First-principles data

| compound | space group | system | theory | remark | result | measured |
|---|---|---|---|---|---|---|
| monoclinic SnPb5S5Se | Pm, #6 | - | HSE06 | - | theoretical widest gap near the Fermi level 0.480 eV; theoretical gap between filled and empty levels 0.480 eV | - |
| MgScInS4 | Imma | - | DD-RSH-CAM | - | theoretical widest gap near the Fermi level 2.189 eV; theoretical gap between filled and empty levels 2.189 eV | - |
| tetragonal Mg2NF | I4_1/amd, #141 | nitrogen-site phosphorus, substitution level 1/10 | r2SCANh | - | theoretical widest gap near the Fermi level 3.303 eV; theoretical gap between filled and empty levels 3.303 eV | - |
| triclinic CaAsSe3 | P1, #1 | - | vdW-DF2 | - | theoretical widest gap near the Fermi level 0.943 eV; theoretical gap between filled and empty levels 0.943 eV | - |
| chalcopyrite MgSiAs2 | I-42d | Re substituting for Mg, 1 in 16 | r²SCAN | - | theoretical widest gap near the Fermi level 0.432 eV; theoretical gap between filled and empty levels 0.000 eV | undoped MgSiAs2 (I-42d): band gap = 1.83 eV |
| InGaAlN3 | Cc | Si substituting for N (next to 1 Al, 2 Ga and 1 In), 4.17% Si | HSE06 | - | theoretical widest gap near the Fermi level 0.901 eV; theoretical gap between filled and empty levels 0.901 eV; net spin moment of the cell 1 μB; largest spin moment on one atom 0.255 μB | - |
| zircon-type lutetium orthovanadate | I4_1/amd, #141 | vanadium-site zinc, substitution level 1/6 | PBE0 | - | theoretical widest gap near the Fermi level 2.175 eV; theoretical gap between filled and empty levels 0.000 eV; net spin moment of the cell 3 μB; largest spin moment on one atom 0.616 μB | undoped LuVO4 (I41/amd): band gap = 3.87 eV (luminescence excitation spectra) |
| galena (lead(II) sulfide) | - | - | r2SCAN+rVV10 | - | theoretical widest gap near the Fermi level 0.661 eV; theoretical gap between filled and empty levels 0.661 eV | band gap = 0.41 eV (powder, diffuse reflectance) |
| Mg7NiO8 | P4/mmm | Cu substituting for Mg (site 3 of 4), 1 in 28 | r2SCAN+rVV10 | doubtful | theoretical widest gap near the Fermi level 0.594 eV; theoretical gap between filled and empty levels 0.594 eV | - |
| LiCa2NSe | P4/mmm | - | AM05 | - | theoretical widest gap near the Fermi level 0.766 eV; theoretical gap between filled and empty levels 0.766 eV | - |
| LiAgAl2Se4 | I-42m | - | HLE17 | - | theoretical widest gap near the Fermi level 2.423 eV; theoretical gap between filled and empty levels 2.423 eV | - |
| KNbO3 | Amm2 | S substituting for O (5-fold site), 16.7% S | LC-ωPBE | - | theoretical widest gap near the Fermi level 7.277 eV; theoretical gap between filled and empty levels 7.277 eV | - |
| La2HfO5 | Cmcm | neutral Hf vacancy, 48-atom cell | r2SCAN0 | doubtful | theoretical widest gap near the Fermi level 2.795 eV | - |
| Al2AsSb | Pmm2 | - | HSE06 | - | theoretical widest gap near the Fermi level 1.202 eV; theoretical gap between filled and empty levels 1.202 eV | - |
| rhombohedral ScKSeTe | R3m, #160 | neutral potassium vacancy, 28 atoms/cell | LDA | - | theoretical widest gap near the Fermi level 0.866 eV; theoretical gap between filled and empty levels 0.000 eV | - |
| orthorhombic ReMo2NbTe8 | Pmm2, #25 | tellurium-site arsenic (site 4 of 4), substitution level 1/32 | rVV10 | - | theoretical widest gap near the Fermi level 0.273 eV; theoretical gap between filled and empty levels 0.000 eV | - |